At the r2SCAN level, X2-scandium monosilicate shows a computed minimum direct energy gap of 5.08 eV.

At the HSE06 level, monoclinic Rb3AlS3 (C2/m) shows a computed minimum direct energy gap of 3.79 eV.

At the HSE06+D3 level, orthorhombic AgNbO(SeO3)2 (Cmcm) shows a computed minimum direct energy gap of 3.11 eV, a calculated density of 5.18 g/cm³ and an energy relative to competing phases of -12 meV/atom. In the lab, it shows a band gap of 3.12 eV (powder, 295 K, diffuse reflectance).

At the HSE06 level, monoclinic K4ZnO3 (Cc) shows a computed minimum direct energy gap of 3.17 eV.

At the HSE06 level, NbOCl2 (C2) shows a computed minimum direct energy gap of 1.93 eV.

According to HSE06, monoclinic GeSiS3 (P21/c) has a computed minimum direct energy gap of 2.90 eV.

According to HSE06, Ba3Si6O12N2 (P-3) has a computed minimum direct energy gap of 6.61 eV.

According to HSE06, monoclinic indium thioiodide (P21/c) has a computed minimum direct energy gap of 2.90 eV.

At the HSE06 level, monoclinic NbO(AsO4) (C2) shows a computed minimum direct energy gap of 5.18 eV.

At the HSE06 level, NaTaO3 (R3c) shows a computed minimum direct energy gap of 4.36 eV. In experiments on NaTaO3 (perovskite, Pnma), the band gap is 4.0 eV (approximate).

At the HSE06 level, orthorhombic strontium zincate (Pnma) shows a computed minimum direct energy gap of 3.84 eV. As measured, SrZnO2 (Pnma) has a band gap of 3.95 eV (nanostructure, optical absorption edge).

According to HSE06, orthorhombic HfP2S6 (Fdd2) has a computed minimum direct energy gap of 3.31 eV.

According to HSE06, MgMoN2 (P63/mmc) has a computed minimum direct energy gap of 2.38 eV.

According to r2SCAN, orthorhombic Ca2TiS4 (Cmm2) has a computed minimum direct energy gap of 1.71 eV.

At the HSE06 level, 2H-GeSi shows a computed minimum direct energy gap of 1.10 eV.

According to r2SCAN, AlAsO4 (Cmmm) has a computed minimum direct energy gap of 2.32 eV.